Calculated properties

Within rVV10, substitutional In on the Mo site (In_{Mo}) in MoWTe4 (C2/m, No. 12) (1-in-4 replacement) is found to have a lattice constant a of 29.94 Å, a lattice constant b of 3.615 Å, a lattice constant c of 6.262 Å, a mean distance from the doped site to its 6 nearest neighbours of 3.001 Å and a change in volume per atom of 3.860 %. Substitutional Sn on the As site (Sn_{As}) (site 2 of 2) in In6P3As2Sb (P3m1, No. 156) (1-in-6 replacement) was studied in PBEsol, where its lattice constant a equals 4.271 Å, its lattice constant c equals 21.21 Å, its mean distance from the doped site to its 4 nearest neighbours equals 2.727 Å and its change in volume per atom equals 1.140 %. As substituting for Sn in SnGe5Si2 (P3m1) (1 in 4) was studied in PBE, where its lattice constant a equals 4.073 Å, its lattice constant c equals 13.43 Å, its mean distance from the doped site to its 4 nearest neighbours equals 2.535 Å and its change in volume per atom equals -0.895 %. SrMgF4 (P4/mmm, No. 123) was studied in PBE, where its lattice constant a equals 3.812 Å, its lattice constant c equals 5.586 Å, its density equals 3.844 g/cm³, its mean distance to the nearest neighbour equals 2.305 Å and its mean distance from Mg to its 8 nearest neighbours equals 2.274 Å. In the lab, SrMgF4 (Cmcm) shows a density of 3.9 g/cm³ (X-ray density, X-ray powder diffraction). Within r2SCAN, LaY3Se4 (Pm-3m, No. 221) is found to have a lattice constant a of 5.856 Å. Within PBEsol, GaN is found to have a lattice constant a of 3.181 Å, a lattice constant c of 5.184 Å, a density of 6.121 g/cm³, a mean distance to the nearest neighbour of 1.945 Å and a mean distance from N to its 4 nearest neighbours of 1.947 Å. Experimentally, GaN (P63mc) has a = 3.189, c = 5.186 Å (wurtzite, single crystal, 5e+19 carriers per cm³, 298 K, platelets grown at high pressure, high free-electron concentration, X-ray diffraction) and a density of 6.1 g/cm³ (298 K). Cl substituting for Se (site 1 of 2) in Ge4SSe2Te (R3m) (1 in 8) was studied in PBE, where its lattice constant a equals 4.003 Å, its lattice constant c equals 41.65 Å, its mean distance from the doped site to its 3 nearest neighbours equals 2.829 Å and its change in volume per atom equals 0.879 %. Substitutional In on the Si site (In_{Si}) (site 2 of 3) in GeSi3 (Pmm2, No. 25) (in-plane biaxial strain of +1%, (100) orientation (pseudocubic {110}), 1-in-24 substitution) was studied in PBEsol, where its lattice constant a equals 3.908 Å, its lattice constant b equals 3.917 Å, its lattice constant c equals 5.534 Å, its mean distance from the doped site to its 4 nearest neighbours equals 2.529 Å and its change in volume per atom equals 0.893 %. TiMoSe4 (P-6m2, No. 187) was studied in r²SCAN+D3(BJ), where its lattice constant a equals 3.386 Å and its lattice constant c equals 12.82 Å. Within PBEsol, substitutional P on the O site (P_{O}) (next to 1 Ge, 1 Si and 1 Ti) in SnGeTiSiO8 (Imm2, No. 44) (1-in-24 replacement) is found to have a lattice constant a of 6.335 Å, a lattice constant b of 6.570 Å, a lattice constant c of 5.996 Å, a mean distance from the doped site to its 3 nearest neighbours of 2.277 Å and a change in volume per atom of 4.745 %. Substitutional Cl on the Se site (Cl_{Se}) in Zn2TeSe (P-4m2, No. 115) (1-in-8 replacement) was studied in PBEsol, where its lattice constant a equals 4.177 Å, its lattice constant c equals 5.816 Å, its mean distance from the doped site to its 4 nearest neighbours equals 2.628 Å and its change in volume per atom equals 1.201 %. Substitutional Br on the Se site (Br_{Se}) in pyrite-type OsSe2 (1-in-16 replacement) was studied in PBEsol, where its lattice constant a equals 5.955 Å, its mean distance from the doped site to its 4 nearest neighbours equals 2.572 Å and its change in volume per atom equals 0.579 %. Substitutional Zn on the Ga site (Zn_{Ga}) (site 2 of 2) in InGa2As3 (P3m1, No. 156) (1-in-8 replacement) was studied in PBE, where its lattice constant a equals 4.151 Å, its lattice constant c equals 10.26 Å, its mean distance from the doped site to its 4 nearest neighbours equals 2.486 Å and its change in volume per atom equals -0.788 %. LiBSiO4 (I-4, No. 82) was studied in PBEsol, where its lattice constant a equals 4.407 Å and its lattice constant c equals 6.837 Å. As measured, it has a = 4.379, c = 6.778 Å (single crystal, single-crystal diffraction). MgCd2ZnO4 (Pm, No. 6) was studied in PBEsol, where its lattice constant a equals 5.279 Å, its lattice constant b equals 3.408 Å and its lattice constant c equals 6.129 Å. LiAl5O8 (Pmna, No. 53) was studied in PBEsol, where its lattice constant a equals 5.632 Å, its lattice constant b equals 5.587 Å, its lattice constant c equals 7.896 Å, its density equals 3.607 g/cm³, its mean distance to the nearest neighbour equals 1.828 Å and its mean distance from Li to its 6 nearest neighbours equals 2.021 Å. Measurements on LiAl5O8 (cubic) find a density of 3.6 g/cm³.